{"formula": "In2PSb", "sg": "R3m", "case": "at 1 GPa", "xc": "PBE", "mean atomic volume [Å³ per atom]": 31}
{"formula": "orthorhombic perovskite TiBaO3", "case": "biaxial ε_∥ = +1%, (001) plane", "xc": "rigid-ion Morse (force field)", "remark": "doubtful", "mean atomic volume [Å³ per atom]": 13, "measured": "unstrained TiBaO3 (Amm2): volume = 12.85 Å³/atom (diffraction)"}
{"formula": "cubic CuS", "sg": "Fm-3m", "xc": "LDA", "E_f [eV/atom]": -0.2, "measured": "CuS (covellite, P63/mmc): formation enthalpy = -0.275 eV/atom (298.15 K)"}
{"formula": "Ba2YNbO6", "sg": "Fm-3m", "xc": "PW91", "remark": "doubtful", "directionally averaged hole effective mass (harmonic mean) [mₑ]": 1.424}